Calculated properties

Compound, Space group, System, Method, Remark, Result, lab value
MgScGaO4, R3m, +0.8% biaxial strain in the (0001) plane, mBJ, -, calculated energy gap 5.28 eV, -
NiAs-type PtPb, -, -, PBE, doubtful, average band velocity magnitude at EF 7.429 10⁵ m/s, -
aluminum nitride, P63/mmc, -, MACE-MPA-0 (machine-learned potential), -, Voigt–Reuss–Hill shear modulus 232.0 GPa; Young's modulus (Voigt–Reuss–Hill average) 542.9 GPa; E − EWZ 275.4 meV atom⁻¹, "AlN (P63mc): shear modulus 130 GPa; AlN (phase not stated): Young's modulus 300 GPa (ceramic, solid-phase sintered)"
CdZnSnO4, Imma, -3% uniaxial strain parallel to [100], LDA, -, energy relative to the unstrained structure 4.489 meV atom⁻¹; applied uniaxial stress (σ > 0 for tension) -3.866 GPa, -
Ti2Sn3O10, P42/mnm, -, MACE-MPA-0 (machine-learned potential), -, minimum optical phonon frequency ω_min at the Γ point (imaginary modes negative) 74.35 cm⁻¹, -
ordered Ta0.4Nb0.6N, R-3m, at p = 20 GPa, WC, -, DOS near EF (about ±0.2 eV) 0.422 states/eV per atom, -
Sn2Ge5Si5, P3m1, -, GFN1-xTB (tight binding), -, Voigt–Reuss–Hill shear modulus 26.36 GPa; Young's modulus (Voigt–Reuss–Hill average) 69.95 GPa; elastic modulus C11 101.0 GPa; elastic modulus C12 48.93 GPa; elastic modulus C13 45.49 GPa; elastic modulus C33 125.9 GPa, -
DyBi2O4I, P4/mmm, -, PBEsol, -, highest spin moment of any atom 4.892 μ_B, -
InAu2Sb3, P3m1, -, PET-OMAD-S (machine-learned potential), without LO-TO splitting, maximum zone-center phonon frequency (no LO-TO splitting) 168 cm⁻¹, -
Ni2In3, P-3m1, at 16 GPa, PBEsol, -, a 4.187 Å; lattice constant c 5.116 Å; ρ 9.874 g/cm³; mean nearest-neighbour distance 2.535 Å; minimum distance from Ni to its nearest neighbors 2.526 Å; longest center-to-vertex distance in the Ni coordination polyhedron 2.826 Å, Ni2In3 (P-3m1) at ambient pressure: a = 4.39 Å (experimental value quoted from a crystallographic compilation)
Ga3Al3AsP5, P1, at 1 GPa, GFN1-xTB (tight binding), -, V/N 21.6 Å^3/atom, -
Ag2Cu7Sn2Sb, P3m1, -, PBEsol, doubtful: it includes the strain energy of another functional's geometry, heat of formation 0.08 eV per atom, -
SiO2, Fd-3m, at 3 GPa, PBE, -, V/N 17.0 Å^3/atom, SiO2 (Fd-3m) at ambient pressure: volume 15.04 Å³/atom (diffraction)
Cd5S3Se2, R3m, +1.5% uniaxial strain along [0001], PBE+D4, -, me* 0.09 m0, -
Fe4CoPt2Ni, R3m, -, LDA, -, heat of formation 0.07 eV per atom, -
barium aluminum tantalate, P4/mmm, -, PBEsol, -, bulk modulus B 173 GPa, -